Simulation summary

L21 AlNbRu2, at p = 1.5 GPa / DFT (PBEsol) / volume 14.3 Å³/atom [measured: AlNbRu2 (Fm-3m) at ambient pressure: volume = 14.43 Å³/atom (diffraction)]
titania (space group Pnma) / DFT (PBE) / volume 17.1 Å³/atom [measured: TiO2 (P42/mnm): volume = 10.40 Å³/atom (diffraction)]
indium sulphide (space group R-3m) / DFT-LDA / volume 21.2 Å³/atom [measured: In2S3 (R-3c): volume = 21.83 Å³/atom (diffraction)]
GaAlAsSb (space group R3m) / PET-OMAD-S (machine-learned potential) / volume 25.9 Å³/atom
CrVO4 (space group Cmmm) / SevenNet-0 (machine-learned potential) / volume 10.3 Å³/atom [measured: CrVO4 (Cmcm): volume = 11.38 Å³/atom (diffraction)]
CGeSi2 (space group R3m), +0.8% (0001) biaxial strain / GFN1-xTB (tight binding) / volume 16.8 Å³/atom
nickel monosulfide (space group P42/mmc) / DFT (PBEsol) / volume 15.3 Å³/atom [measured: NiS (R3m): volume = 13.96 Å³/atom (diffraction)]
Al4SSe3 (space group P3m1) / PBE+D3(BJ) (remark: doubtful) / volume 23.7 Å³/atom
LiNaSe2 (space group P-3m1) / DFT-LDA / volume 20.9 Å³/atom
manganese chromite (space group F-43m), +2% (001) biaxial strain / SevenNet-0 (machine-learned potential) / volume 11.4 Å³/atom [measured: unstrained MnCr2O4 (Fd-3m): volume = 10.72 Å³/atom (diffraction)]
AsBrNNa (space group R3m) / DFT (PBEsol) / volume 17.0 Å³/atom
24R-SiC (space group R3m), -0.75% uniaxial strain along [0001] / Tersoff (force field) / volume 9.7 Å³/atom [measured: unstrained SiC (24-layer polytype, R3m): volume = 10.37 Å³/atom (diffraction)]